DFT results

* cubic As4SiS8 (No. 216), under 2 GPa pressure: HSE06 computed band gap 1.6 eV
* orthorhombic NbMo2 (No. 63), under 2 GPa pressure: TPSS computed band gap 0.0 eV
* Sr2GeSe4 (Ama2): SevenNet-0 (machine-learned potential) energy of formation -1.3 eV per atom
* rhombohedral RbNa2As (No. 166): LDA volume 28 Å³ per atom
* zircon-type LuVO4 (No. 141), uniaxial strain ε = +2% along [110]: r2SCAN volume 13 Å³ per atom [lab value: unstrained LuVO4 (I41/amd): volume = 12.80 Å³/atom (298 K, diffraction)]
* rhombohedral NaGaIn2Br6 (No. 148): PET-MAD-S 1.6 (machine-learned potential) lowest optical phonon at the zone centre (negative if imaginary) 33.06 cm⁻¹
* monoclinic ordered Mg0.75Zn0.25O (No. 6): HSE06 computed band gap 4.3 eV
* tetragonal CuAgSb (No. 129): HSE06 elastic constant C33 141.9 GPa, elastic constant C44 23.16 GPa, Poisson's ratio (Hill average) 0.354, longitudinal speed of sound in a polycrystal 3.695 km/s, transverse speed of sound in a polycrystal 1.756 km/s, elastic Debye temperature 221.4 K
* hexagonal CsICl2 (No. 194), cell parameters taken from RbICl2: HSE06 computed smallest direct gap 3.545 eV
* orthorhombic Pb2SnS3 (No. 71), ε_biax = +1% in the (010) plane: r2SCAN computed smallest direct gap 0.258 eV
* MoSi2C3 (I-4m2): r2SCAN elastic constant C33 382.9 GPa, elastic constant C44 98.66 GPa, Poisson's ratio (Hill average) 0.313, longitudinal speed of sound in a polycrystal 8.655 km/s, transverse speed of sound in a polycrystal 4.516 km/s, elastic Debye temperature 671.0 K
* monoclinic Ba2MgCdZn2Se6 (No. 12): HSE06 (remark: doubtful: it includes the strain energy of another functional's geometry) energy of formation -1.4 eV per atom
* Y2BiSbS6 (Pm): PBEsol bulk modulus 63 GPa
* tetragonal TiNiPd2 (No. 123): PBEsol density of states within about 0.2 eV of the Fermi level 0.503 states/eV per atom, mean Fermi velocity 2.087 10⁵ m/s, shear modulus (Hill average) 102.1 GPa, Young's modulus (Hill average) 263.4 GPa, elastic constant C11 307.8 GPa, elastic constant C12 167.0 GPa
* tetragonal LaRu2Si2N (No. 139): HSE06 bulk modulus 189 GPa
* Ga4AlP4Sb (Imm2): PBEsol+D3(BJ) hole mass (harmonic mean over directions) 0.303 m_e
* tetragonal ordered Mg0.5Cd0.5Te (No. 115), ε_biax = -1.2% in the (001) plane: evGW0@r2SCAN computed band gap 2.8 eV
* orthorhombic BaCu2HfS4 (No. 23), uniaxial strain ε = -1.2% along [100]: AM05 volume 23 Å³ per atom
* hexagonal ZnMoN2 (No. 194), ε_biax = +1.5% in the (10-10) plane: AM05 volume 10 Å³ per atom
* hexagonal InCu (No. 194), under 10 GPa pressure: PBEsol (remark: without LO-TO splitting) top optical phonon 298 cm⁻¹
* V3MoN4 (P-6m2): HSE06 energy of formation -1.1 eV per atom
* K3BrCl2F6 (C2/m): PET-MAD-S 1.6 (machine-learned potential) energy of formation -1.9 eV per atom
* tetragonal Tl3H2F (No. 139): r2SCAN hole mass (harmonic mean over directions) 0.470 m_e
* Na2LiPSe4 (I-4): PET-OMat-S (machine-learned potential) volume 25 Å³ per atom